formula & symmetry & case & theory & result & measured \\
\hline
TiMo$_2$NbS$_8$ & P3m1, no. 156 & +2% equibiaxial strain in (0001) & PBE+D3(BJ) & volume 18.4 Å³ per atom & - \\
Na$_9$Ga$_4$ & Cmcm, no. 63 & +3% equibiaxial strain in (001) & r2SCAN meta-GGA & relative change in the (001) interplanar spacing -0.332 % & - \\
CoIn2 & I4/mmm & - & DFT (PBE) & calculated density 8.323 g/cc; mean NN distance 2.727 Å; unit cell dimension a 3.119 Å; c lattice constant 11.84 Å; average distance from the Co site to its 12 nearest neighbors 2.858 Å & CoIn2 (CuMg2 type, Fddd): density 8.68 g/cm³ \\
SnSi$_3$CGe$_3$ & Cm, no. 8 & +1% strain applied along the [100] axis & DFT (PBEsol) & E$_{strained}$ − E$_{unstrained}$ 0.871 meV per atom; σ$_{uniaxial}$ (tensile > 0) 1.476 GPa & - \\
vacancy-ordered double perovskite Cs$_2$SnCl$_6$ & Fm-3m, no. 225 & - & AM05 & volume 33.9 Å³ per atom & volume 30.78 Å³/atom (diffraction) \\
MnPS$_3$ & C2/m, no. 12 & biaxially strained by +1.6% in the (001) plane, cell otherwise fixed & rev-vdW-DF2 & maximum spin magnetic moment on a single atom 4.187 μ_B; E$_{strained}$ − E$_{unstrained}$ 3.867 meV per atom; mean in-plane stress σ$_∥$ (positive = tensile) 2.033 GPa & unstrained MnPS3 (monoclinic layered, antiferromagnetic, C2/m): ordered moment 4.43 μB (for Mn, neutron powder diffraction) \\
Sc$_4$YInN$_6$ & Pm, no. 6 & - & DFT (PBEsol) & hole effective mass (harmonic mean over directions) 0.407 mₑ; polycrystalline shear modulus in the Voigt-Reuss-Hill approximation 135.5 GPa; polycrystalline Young's modulus (Hill) 330.3 GPa; ν (Hill average) 0.219; longitudinal wave velocity of the polycrystalline aggregate 8.329 km/s & - \\
Ti$_5$CN$_4$ & C2/m, no. 12 & biaxially strained by -3% in the (001) plane, cell otherwise fixed & MACE-MPA-0 (machine-learned potential) & E$_{strained}$ − E$_{unstrained}$ 40.00 meV per atom; mean in-plane stress σ$_∥$ (positive = tensile) -24.23 GPa & - \\